Gd3GaO6 (space group Cmc21) / HSE06 / calculated energy gap: 5.3 eV
triclinic C19H15O2P (space group P-1) / r²SCAN+rVV10 / electric field gradient (EFG) Vzz at phosphorus nuclei: -13.1 ×10²¹ V/m² / electric field gradient asymmetry η at the phosphorus nucleus: 0.08
hexagonal TaCoAs (space group P-62m) / r²SCAN / electric field gradient (EFG) Vzz at tantalum nuclei: -17.1 ×10²¹ V/m² / electric field gradient asymmetry η at the tantalum nucleus: 0.18 / Ta quadrupolar coupling constant CQ (absolute value): 1312 MHz / highest ν_NQR(Ta): 280 MHz / electric field gradient (EFG) Vzz at cobalt nuclei: 0.98 ×10²¹ V/m² / electric field gradient asymmetry η at the cobalt nucleus: 0.35
cubic Ba2TiSnO6 (space group Fm-3m) / r²SCAN / bulk modulus B: 169 GPa
tetragonal Fe3Ni12Cu (space group P4/mmm) / r²SCAN / electric field gradient (EFG) Vzz at copper nuclei: 0.19 ×10²¹ V/m² / electric field gradient asymmetry η at the copper nucleus: 0.00 / Cu quadrupolar coupling constant CQ (absolute value): 1.03 MHz / highest ν_NQR(Cu): 0.513 MHz
orthorhombic Cu14AuGe (space group Amm2) / r²SCAN / electric field gradient (EFG) Vzz at germanium nuclei: -2.30 ×10²¹ V/m² / electric field gradient asymmetry η at the germanium nucleus: 0.62 / Ge quadrupolar coupling constant CQ (absolute value): 10.9 MHz / highest ν_NQR(Ge): 1.76 MHz
Pr4N2Se3 (space group C2/c) / r²SCAN / bulk modulus B: 69 GPa
trigonal Ba2Ni4InSn (space group P-3m1) / r²SCAN / mean atoms-in-molecules (AIM) basin volume for Ba: 29.9 Å3 / mean atoms-in-molecules (AIM) basin volume for Ni: 18.6 Å3 / mean atoms-in-molecules (AIM) basin volume for In: 25.1 Å3 / mean atoms-in-molecules (AIM) basin volume for Sn: 27.4 Å3
tetragonal Ga2GePo (space group I-42d) / r²SCAN+rVV10 / number of electrons in occupied 4p states per Ge atom: 2.9 / normalized first moment of the occupied Ge 4p projected density of states about EF: -3.00 eV / number of electrons in occupied 6p states per Po atom: 4.0 / normalized first moment of the occupied Po 6p projected density of states about EF: -3.13 eV
orthorhombic Ba2ZnBiAs (space group Cmc21) / r²SCAN+rVV10 / electric field gradient (EFG) Vzz at zinc nuclei: -3.46 ×10²¹ V/m² / electric field gradient asymmetry η at the zinc nucleus: 0.51 / Zn quadrupolar coupling constant CQ (absolute value): 10.2 MHz / highest ν_NQR(Zn): 2.93 MHz / electric field gradient (EFG) Vzz at bismuth nuclei: -61.0 ×10²¹ V/m² / electric field gradient asymmetry η at the bismuth nucleus: 0.55
orthorhombic NaSn(HPO4)F (space group Pnma) / r²SCAN+rVV10 / volume: 13 Å³ per atom [experimental value: volume = 13.12 Å³/atom (diffraction)]
GaCmTeO6 (space group P-31c) / r²SCAN shifted to the HSE06 gap / refractive index extrapolated to infinite wavelength: 1.90 / high-frequency dielectric constant: 3.62 / optical constant n at 589 nm: 1.93 / birefringence Δn at long wavelengths: 0.015 / birefringence at a wavelength of 589 nm: 0.015 / Abbe coefficient: 46
YPd5Te (space group P4/mmm) / r²SCAN / shear modulus G: 35.1 GPa / Young modulus: 96.5 GPa / ν: 0.37 / density: 9.69 g/cm^3 / bulk modulus (K): 128 GPa / universal elastic anisotropy index: 1.2
cubic AgAlCr4S8 (space group F-43m) / r²SCAN / m*_DOS (electrons): 1.1 m_e / NC (300 K): 2.8e+19 cm⁻³ / E(next same-spin CB) − E(lowest CB): 0.00 eV / hole mass: 3.1 m_e / hole density-of-states effective mass: 6.9 m_e / effective density of states at the valence band edge at 300 K: 4.6e+20 cm⁻³
tetragonal Pt7SnSi2 (space group I4/mmm) / r²SCAN / DOS at EF with SOC: 0.33 per eV per atom
tetragonal Ag4GeO5 (space group I4) / r²SCAN / energy above the convex hull: 80 meV per atom / energy of cohesion: 3.53 eV per atom / density: 7.48 g/cm^3
tetragonal Mn2Pd3 (space group I4/mmm) / r²SCAN / σ_abs/V for a small spherical nanoparticle in water at λ = 400–700 nm: 12 μm²/μm³ / σ_abs/V for a small spherical nanoparticle in water at λ = 700–1350 nm: 3.7 μm²/μm³
La2In8Ga (space group P4/mmm) / r²SCAN / σ_abs/V for a small spherical nanoparticle in water at λ = 400–700 nm: 15 μm²/μm³ / σ_abs/V for a small spherical nanoparticle in water at λ = 700–1350 nm: 2.8 μm²/μm³
trigonal CsKZrCl6 (space group P-31c) / r²SCAN+rVV10 / minimum Zr–Cl interatomic distance: 2.48 angstrom / minimum K–Cl interatomic distance: 3.11 angstrom / minimum Cs–Cl interatomic distance: 3.41 angstrom
trigonal SrYIO6 (space group P-31c) / r²SCAN shifted to the HSE06 gap / refractive index extrapolated to infinite wavelength: 1.77 / high-frequency dielectric constant: 3.15 / optical constant n at 589 nm: 1.80 / birefringence Δn at long wavelengths: 0.069 / birefringence at a wavelength of 589 nm: 0.073 / Abbe coefficient: 46
tetragonal RbPb (space group I41/acd) / r²SCAN / mh (∥ ab): 0.59 m_e / mh* along c: 0.49 m_e
tetragonal La2Ni4AgSb3 (space group P-4m2) / r²SCAN / number of electrons in occupied 4d states per Ag atom: 9.8 / normalized first moment of the occupied Ag 4d projected density of states about EF: -5.18 eV / number of electrons in occupied 5s states per Sb atom: 1.5 / normalized first moment of the occupied Sb 5s projected density of states about EF: -10.13 eV / number of electrons in occupied 5p states per Sb atom: 3.7 / normalized first moment of the occupied Sb 5p projected density of states about EF: -3.59 eV
tetragonal ordered Ni3Sn0.2Ge0.8 (space group P4/mmm) / r²SCAN / Ni 3d partial density of states at the Fermi level per eV per Ni atom: 0.58 / Sn 5s partial density of states at the Fermi level per eV per Sn atom: 0.001 / Sn 5p partial density of states at the Fermi level per eV per Sn atom: 0.061 / Ge 4s partial density of states at the Fermi level per eV per Ge atom: 0.00 / Ge 4p partial density of states at the Fermi level per eV per Ge atom: 0.060
La2Pd4AuZn3 (space group P-4m2) / r²SCAN / bare Drude plasma energy: 4.21 eV / first (lowest) plasmon energy: 10.37 eV / LSPR quality factor −ε′/ε″ (λ = 633 nm): 0.58 / solar-weighted absorptance of an optically thick sample: 37 % / visible light transmission (VLT) through a 10 nm film: 34 % / hyperbolic spectral bandwidth Δ(ħω): 0.00 eV
tetragonal V2IrPd (space group P4/mmm) / r²SCAN / ρλ along the worst axis: 14.6 ×10⁻¹⁶ Ω m²
cubic LiEu4B3N6 (space group Im-3m) / r²SCAN / B/G: 1.95 / longitudinal elastic wave velocity (vl): 4.73 km/s / transverse elastic wave velocity vt: 2.61 km/s / mean sound speed: 2.91 km/s / θD: 359 K / κL,min: 0.95 W/(m·K)
monoclinic BaIn2O4 (space group P21/c) / r²SCAN / elastic modulus c46: 7.5 GPa
monoclinic Y6BiAs5 (space group C2/m) / r²SCAN+rVV10 / calculated E_gap with SO coupling: 0.00 eV
monoclinic Ba2CrPaS6 (space group P21/c) / r²SCAN / net magnetic moment μ: 0.0 Bohr magnetons per atom
monoclinic Ca3(SeO4)(TeO3)2 (space group P21) / r²SCAN / mean Bader charge on calcium atoms: 1.65 e / mean Bader charge on tellurium atoms: 2.34 e / mean Bader charge on selenium atoms: 2.99 e / mean Bader charge on oxygen atoms: -1.26 e
orthorhombic Ba2PtAu (space group Amm2) / r²SCAN / plasma frequency: 3.85 eV / RMS Fermi velocity: 5.73 ×10⁵ m/s / interconnect figure of merit ρλ: 20.0 ×10⁻¹⁶ Ω m² / lowest plasma frequency ωp: 3.38 eV / ωp,max: 4.24 eV / ρλ along the most favorable axis: 17.6 ×10⁻¹⁶ Ω m²
Na4WO5 (space group P-1) / r²SCAN / hole effective mass at 2° from the b axis: 10 m_e / mh at 12° to [100]: 36 m_e